Simulation summary

- hexagonal SrZn$_3$Ag$_2$ (P6/mmm), at the lattice parameters of SrAu$_3$Ag$_2$: AM05 average DOS within approximately ±0.2 eV of the Fermi level 0.474 states/eV per atom
- Zn2CdGe3As6 (C2): SevenNet-0 (machine-learned potential) lowest Γ-point phonon frequency excluding acoustic modes (imaginary reported as negative) 49.91 1/cm
- tetragonal Cs$_4$TlBr$_5$ (I4), +1% (001) biaxial strain: r²SCAN out-of-plane strain ε$_⊥$ for the (001) orientation -0.274 %
- tetragonal SrPd$_2$GeP (I4mm): GGA-PBEsol heat of formation -0.83 eV atom⁻¹
- orthorhombic Ba$_2$Au$_3$Ga (Pmm2): r²SCAN heat of formation -0.75 eV atom⁻¹
- rhombohedral silver(III) fluoride (AgF$_3$) (R-3c), at the lattice parameters of CuF$_3$: LDA (remark: doubtful: it relaxed to a cell whose proportions differ from the given one's by over 8%) calculated band gap 0.00 eV
- Cu2Sb-type manganese aluminum germanide: vdW-DF-cx average DOS within approximately ±0.2 eV of the Fermi level 0.476 states/eV per atom, spin polarization ratio near the Fermi energy -4.23 %, largest on-site spin moment 2.151 μ_B; vs expt.: ordered moment = 1.4 μB (powder, for Mn, neutron diffraction)
- tetragonal Pt$_5$Au (P4/mmm): MACE-MPA-0 (machine-learned potential) heat of formation 0.03 eV atom⁻¹
- tetragonal ordered CdS$_{0.5}$Te$_{0.5}$ (P-4m2), uniaxial strain ε = +3.6% along [100]: r²SCAN c 6.002 Å, ρ$_{calc}$ 5.265 g/cm³, nearest-neighbor distance averaged over all atoms 2.652 Å, minimum distance from Te to its nearest neighbors 2.806 Å, maximum first-shell bond length around tellurium 2.815 Å, average transverse strain -1.333 %
- rhombohedral CaAuAl$_4$Ge$_2$ (R-3m): PET-OMat-S (machine-learned potential) cell volume per atom 20.7 Å3/atom
- monoclinic Rb$_2$SrPb$_2$Se$_4$ (C2/m): r²SCAN direction-averaged optical dielectric constant 5.510, direction-averaged n(0) 2.347
- InGa4P5 (I-4): r²SCAN+rVV10 reciprocal of the direction-averaged inverse hole effective mass 0.220 m_0
- trigonal Sc$_3$In$_2$GaN$_6$ (P3m1), applied [1-100]–[0001] shear of +1.12%: LC-ωPBE calculated smallest direct gap 7.296 eV
- rhombohedral barium hexafluorostannate (R-3m, no. 166), ε_[11-20] = +1%, uniaxial: r²SCAN energy relative to the unstrained structure 0.341 meV atom⁻¹, uniaxial stress σ (positive in tension) 0.691 GPa
- tetragonal Mg$_2$CdO$_3$ (P4/nmm): PET-OMat-S (machine-learned potential) cell volume per atom 11.2 Å3/atom
- rhombohedral ordered Ge$_{0.5}$Si$_{5.5}$C (R3m): SevenNet-0 (machine-learned potential) (remark: without LO-TO splitting) highest optical phonon frequency at Γ 674 1/cm
- Mg₃SSeTe (Cm): AM05 calculated band gap 1.99 eV
- SrAgIn (C2/m): SG4 (remark: doubtful: it includes the strain energy of another functional's geometry) heat of formation -0.34 eV atom⁻¹
- orthorhombic Ag$_2$SiS$_3$ (Cmc2$_1$): PET-OMat-S (machine-learned potential) bulk modulus B$_0$ 53 GPa
- orthorhombic ordered HfTa$_{0.5}$Nb$_{0.5}$Ge (Immm): GGA-PBEsol (remark: doubtful: it relaxed to a cell whose proportions differ from the given one's by over 8%) average DOS within approximately ±0.4 eV of the Fermi level 0.482 states/eV per atom
- Sr2CaAl3 (P4/mmm): GGA-PBEsol (remark: without LO-TO splitting) highest optical phonon frequency at Γ 229 1/cm
- tetragonal ordered Cd$_{0.2}$Zn$_{0.8}$Se (I-4m2): r²SCAN+rVV10 heat of formation -0.80 eV atom⁻¹
- trigonal ordered Sn$_{0.0625}$Ge$_{0.75}$Si$_{0.1875}$ (P3m1): GGA-PBEsol (remark: without LO-TO splitting) highest optical phonon frequency at Γ 387 1/cm
- trigonal Ti$_2$Sn$_3$S$_7$Se$_3$ (P3m1), uniaxial strain ε = -0.75% along [11-20]: rVV10 (remark: doubtful: the gap is so narrow that the bands may be crossed or inverted) calculated smallest direct gap 0.253 eV
- tetragonal ordered Ta$_{0.5}$Nb$_{0.5}$Ir$_2$Al$_3$ (I4/mmm): HSE cell volume per atom 14.4 Å3/atom
- BiInSb2S6 (Imm2): WC (remark: doubtful: it relaxed to a cell whose proportions differ from the given one's by over 8%) heat of formation -0.17 eV atom⁻¹
- tetragonal Ta$_2$In (I4/mmm): LDA calculated band gap 0.00 eV
- tetragonal Cs$_2$MgBr$_4$ (I4/mmm): HISS calculated band gap 5.54 eV
- Ti2ZrMo2 (R-3m): MACE-MPA-0 (machine-learned potential) shear modulus (VRH average) 47.39 GPa, VRH Young's modulus 128.2 GPa, single-crystal elastic constant C11 203.1 GPa, single-crystal elastic constant C12 111.1 GPa, single-crystal elastic constant C13 119.5 GPa, single-crystal elastic constant C33 203.7 GPa
- monoclinic ordered Rb$_{0.5}$Na$_{0.5}$InBr$_2$ (P2/m): EV93 calculated smallest direct gap 2.733 eV
- tetragonal Co$_4$Rh (I4/m): GGA-PBEsol average DOS within approximately ±0.4 eV of the Fermi level 1.299 states/eV per atom, spin polarization ratio near the Fermi energy -38.76 %, frequency of the highest optical mode at Γ in the computed cell 248.8 1/cm, largest on-site spin moment 1.760 μ_B
- trigonal Sn$_3$TiS$_2$Se$_3$ (P3m1): r²SCAN+rVV10 ρ$_{calc}$ 5.189 g/cm³, nearest-neighbor distance averaged over all atoms 2.601 Å, a 3.698 Å, c 19.05 Å, average distance from the Ti site to its 3 nearest neighbors 2.470 Å